Computed values

Q: What does EAM (force field) give for Mo4Ti3 (I4/mmm, No. 139)?
A: The elastic constant C44 is 100.5 GPa, the Poisson's ratio (Hill average) is 0.299, the longitudinal speed of sound in a polycrystal is 6.252 km/s, the transverse speed of sound in a polycrystal is 3.345 km/s and the elastic Debye temperature is 439.0 K.

Task: estimate the MACE-MPA-0 (machine-learned potential) result for ZnLi3Ir8Ge4 (I4/mmm, No. 139).
Answer: elastic constant C44 70.41 GPa, Poisson's ratio (Hill average) 0.325, longitudinal speed of sound in a polycrystal 4.355 km/s, transverse speed of sound in a polycrystal 2.218 km/s and elastic Debye temperature 311.9 K

Q: What does HSE12 give for Pb3PdSr (I4mm, No. 107)?
A: The elastic constant C44 is 9.36 GPa and the Poisson's ratio (Hill average) is 0.406.

Q: What does PET-MAD-S 1.6 (machine-learned potential) give for ordered Al1.25Ga0.75NAs (R3m, No. 160)?
A: The elastic constant C44 is 48.66 GPa, the Poisson's ratio (Hill average) is 0.282, the Vickers hardness (empirical estimate) is 8.137 GPa, the longitudinal speed of sound in a polycrystal is 6.261 km/s, the transverse speed of sound in a polycrystal is 3.452 km/s and the elastic Debye temperature is 454.0 K.

Q: What does PET-OMat-S (machine-learned potential) give for ordered MgHf0.5Zr0.5RhGa (P-4m2, No. 115)?
A: The elastic constant C44 is 50.27 GPa, the Poisson's ratio (Hill average) is 0.356, the longitudinal speed of sound in a polycrystal is 4.567 km/s, the transverse speed of sound in a polycrystal is 2.162 km/s and the elastic Debye temperature is 279.4 K.

Q: What does PET-MAD-S 1.6 (machine-learned potential) give for CuRh2Hf (P4/mmm, No. 123)?
A: The elastic constant C44 is 110.9 GPa, the Poisson's ratio (Hill average) is 0.303, the longitudinal speed of sound in a polycrystal is 5.118 km/s, the transverse speed of sound in a polycrystal is 2.721 km/s and the elastic Debye temperature is 370.8 K.

Q: What does PET-OMat-S (machine-learned potential) give for Ba6MgAg (I4/mmm)?
A: The elastic constant C44 is 8.33 GPa, the Poisson's ratio (Hill average) is 0.216, the longitudinal speed of sound in a polycrystal is 2.285 km/s, the transverse speed of sound in a polycrystal is 1.375 km/s and the elastic Debye temperature is 121.8 K.

Q: What does DFT-LDA give for SnZn3 (Pm-3m) (on the lattice of SnNi3)?
A: The elastic constant C44 is 69.83 GPa, the Poisson's ratio (Hill average) is 0.378, the longitudinal speed of sound in a polycrystal is 6.617 km/s, the transverse speed of sound in a polycrystal is 2.934 km/s and the elastic Debye temperature is 428.6 K.

Task: estimate the PET-OMAD-S (machine-learned potential) result for InAl2N2As (P3m1).
Answer: elastic constant C44 44.88 GPa, Poisson's ratio (Hill average) 0.332, Vickers hardness (empirical estimate) 6.370 GPa, longitudinal speed of sound in a polycrystal 5.926 km/s, transverse speed of sound in a polycrystal 2.973 km/s and elastic Debye temperature 396.0 K

Task: estimate the DFT (PBEsol) result for SnAlFe6C2 (Fm-3m, No. 225).
Answer: elastic constant C44 129.4 GPa, largest spin moment on one atom 0.180 μB, Poisson's ratio (Hill average) 0.256, longitudinal speed of sound in a polycrystal 7.591 km/s, transverse speed of sound in a polycrystal 4.344 km/s and elastic Debye temperature 657.5 K

Task: estimate the PET-OMat-S (machine-learned potential) result for Co2B (I4/mcm).
Answer: elastic constant C44 112.7 GPa, Poisson's ratio (Hill average) 0.307, longitudinal speed of sound in a polycrystal 7.074 km/s, transverse speed of sound in a polycrystal 3.736 km/s and elastic Debye temperature 605.6 K

Q: What does PET-MAD-S 1.6 (machine-learned potential) give for VTa3C2P2 (P-3m1, No. 164)?
A: The elastic constant C44 is 178.5 GPa, the Poisson's ratio (Hill average) is 0.245, the longitudinal speed of sound in a polycrystal is 5.929 km/s, the transverse speed of sound in a polycrystal is 3.446 km/s and the elastic Debye temperature is 484.8 K.

Task: estimate the PET-OMat-S (machine-learned potential) result for Cu3AgMo2Ta2 (P4mm, No. 99).
Answer: elastic constant C44 52.56 GPa and Poisson's ratio (Hill average) 0.354

Q: What does PET-MAD-S 1.6 (machine-learned potential) give for CsCuSe (P63/mmc)?
A: The elastic constant C44 is 16.39 GPa, the Poisson's ratio (Hill average) is 0.238, the longitudinal speed of sound in a polycrystal is 3.446 km/s, the transverse speed of sound in a polycrystal is 2.020 km/s and the elastic Debye temperature is 218.1 K.

Task: estimate the MACE-MPA-0 (machine-learned potential) result for BiGdLaO2 (P4/mmm, No. 123).
Answer: elastic constant C44 18.93 GPa, Poisson's ratio (Hill average) 0.305, longitudinal speed of sound in a polycrystal 3.433 km/s, transverse speed of sound in a polycrystal 1.817 km/s and elastic Debye temperature 214.3 K

Q: What does PET-MAD-S 1.6 (machine-learned potential) give for CdK2SiSe4 (I-42m, No. 121) (remark: doubtful: the cell is unstable against strain in DFT)?
A: The elastic constant C44 is 1.04 GPa and the Poisson's ratio (Hill average) is 0.406.

Task: estimate the SevenNet-l3i5 (machine-learned potential) result for NiBa2O2F2 (I4/mmm, No. 139).
Answer: elastic constant C44 31.28 GPa, Poisson's ratio (Hill average) 0.295, longitudinal speed of sound in a polycrystal 4.764 km/s, transverse speed of sound in a polycrystal 2.570 km/s and elastic Debye temperature 327.2 K

Task: estimate the PET-OMAD-S (machine-learned potential) result for TlSbSeTe (R3m).
Answer: elastic constant C44 28.11 GPa, Poisson's ratio (Hill average) 0.265, longitudinal speed of sound in a polycrystal 2.694 km/s, transverse speed of sound in a polycrystal 1.524 km/s and elastic Debye temperature 162.7 K

Q: What does SevenNet-l3i5 (machine-learned potential) give for Cu2Ga2Sr3O5Se2 (I4/mmm, No. 139)?
A: The elastic constant C44 is 35.44 GPa, the Poisson's ratio (Hill average) is 0.300, the longitudinal speed of sound in a polycrystal is 4.764 km/s, the transverse speed of sound in a polycrystal is 2.546 km/s and the elastic Debye temperature is 339.7 K.

Q: What does PET-MAD-S 1.6 (machine-learned potential) give for Cu2AgSc2 (I4/mmm, No. 139)?
A: The elastic constant C44 is 44.44 GPa, the Poisson's ratio (Hill average) is 0.326, the longitudinal speed of sound in a polycrystal is 4.589 km/s, the transverse speed of sound in a polycrystal is 2.334 km/s and the elastic Debye temperature is 303.3 K.

Task: estimate the PET-OMat-S (machine-learned potential) result for Co6MnTiSc4 (P-3m1, No. 164).
Answer: elastic constant C44 29.03 GPa, Poisson's ratio (Hill average) 0.338, longitudinal speed of sound in a polycrystal 5.487 km/s, transverse speed of sound in a polycrystal 2.714 km/s and elastic Debye temperature 375.2 K

Task: estimate the PET-OMat-S (machine-learned potential) result for In3CoSc3Ge2 (P-62m, No. 189).
Answer: elastic constant C44 58.36 GPa, Poisson's ratio (Hill average) 0.268, longitudinal speed of sound in a polycrystal 4.756 km/s, transverse speed of sound in a polycrystal 2.678 km/s and elastic Debye temperature 328.9 K

Q: What does r2SCAN meta-GGA give for Pd?
A: The elastic constant C44 is 73.34 GPa, the Poisson's ratio (Hill average) is 0.384, the longitudinal speed of sound in a polycrystal is 4.591 km/s, the transverse speed of sound in a polycrystal is 1.994 km/s and the elastic Debye temperature is 271.6 K.
In the lab, it shows a C44 of 71.73 GPa (cubic, single crystal, 300 K), a Poisson's ratio of 0.393 (polycrystal, 291 K, cast), a longitudinal speed of sound of 4.68 km/s (polycrystal), a transverse speed of sound of 1932 m/s (polycrystal, 293 K) and a Debye temperature of 274 K (fcc).

Q: What does PET-OMAD-S (machine-learned potential) give for GaMo3Nb3Ge (R3, No. 146) (in the Nb3Mo3SnGe lattice)?
A: The elastic constant C44 is 83.96 GPa, the Poisson's ratio (Hill average) is 0.293, the longitudinal speed of sound in a polycrystal is 5.406 km/s, the transverse speed of sound in a polycrystal is 2.924 km/s and the elastic Debye temperature is 382.0 K.

Task: estimate the PET-OMat-S (machine-learned potential) result for Sc4FeIr (P4/mmm).
Answer: elastic constant C44 32.85 GPa, Poisson's ratio (Hill average) 0.286, longitudinal speed of sound in a polycrystal 4.466 km/s, transverse speed of sound in a polycrystal 2.444 km/s and elastic Debye temperature 301.1 K

Task: estimate the MACE-MPA-0 (machine-learned potential) result for AlPtFe (P63/mmc, No. 194).
Answer: elastic constant C44 22.63 GPa and Poisson's ratio (Hill average) 0.393

Q: What does PET-OMat-S (machine-learned potential) give for FeIrCaGe2 (I-4m2, No. 119)?
A: The elastic constant C44 is 52.90 GPa, the Poisson's ratio (Hill average) is 0.293, the longitudinal speed of sound in a polycrystal is 4.592 km/s, the transverse speed of sound in a polycrystal is 2.484 km/s and the elastic Debye temperature is 317.4 K.

Q: What does PET-OMAD-S (machine-learned potential) give for C3Si3N8 (P-6)?
A: The elastic constant C44 is 138.2 GPa, the Poisson's ratio (Hill average) is 0.241, the Vickers hardness (empirical estimate) is 24.14 GPa, the longitudinal speed of sound in a polycrystal is 11.79 km/s, the transverse speed of sound in a polycrystal is 6.884 km/s and the elastic Debye temperature is 1129 K.

Task: estimate the PET-OMAD-S (machine-learned potential) result for ordered Zn0.4Cd0.6S0.6Te0.4 (R3m, No. 160).
Answer: elastic constant C44 16.22 GPa, Poisson's ratio (Hill average) 0.340, longitudinal speed of sound in a polycrystal 3.885 km/s, transverse speed of sound in a polycrystal 1.911 km/s and elastic Debye temperature 215.8 K

Task: estimate the SevenNet-0 (machine-learned potential) result for In3Ni2Ti3 (P-62m, No. 189).
Answer: elastic constant C44 27.65 GPa, Poisson's ratio (Hill average) 0.399, longitudinal speed of sound in a polycrystal 4.392 km/s, transverse speed of sound in a polycrystal 1.798 km/s and elastic Debye temperature 235.3 K

Task: estimate the PET-OMat-S (machine-learned potential) result for CaScPb6 (P4/mmm).
Answer: elastic constant C44 14.96 GPa, Poisson's ratio (Hill average) 0.372, longitudinal speed of sound in a polycrystal 2.492 km/s, transverse speed of sound in a polycrystal 1.126 km/s and elastic Debye temperature 122.6 K

Task: estimate the MEAM (force field) result for Cu3Pt4 (R3, No. 146).
Answer: elastic constant C44 42.08 GPa, Poisson's ratio (Hill average) 0.392, longitudinal speed of sound in a polycrystal 4.007 km/s, transverse speed of sound in a polycrystal 1.691 km/s and elastic Debye temperature 236.9 K